{"formula": "ordered Al₁.₅Ga₀.₅O₃", "sg": "#7", "case": "-1% uniaxial deformation along [010]", "xc": "AM05", "computed smallest direct gap [eV]": 4.595, "experimental value": "Al1.5Ga0.5O3 (alloy, R-3c): band gap = 7.88 eV (film, XPS energy-loss onset)"}
{"formula": "Ba₃BeN₂O", "sg": "#123", "xc": "BLYP", "computed smallest direct gap [eV]": 0.767}
{"formula": "LiO", "sg": "#187", "case": "at p = 12 GPa", "xc": "r2SCAN", "computed smallest direct gap [eV]": 2.955, "experimental value": "LiO (P63/mmc) at ambient pressure: optical gap = 3.0 eV (powder, 295 K, UV/Vis diffuse reflectance)"}
{"formula": "ordered Cs₁.₅Rb₀.₅AuP", "sg": "#6", "case": "biaxially strained by +1.5% in the (001) plane", "xc": "HSE06", "computed smallest direct gap [eV]": 1.454}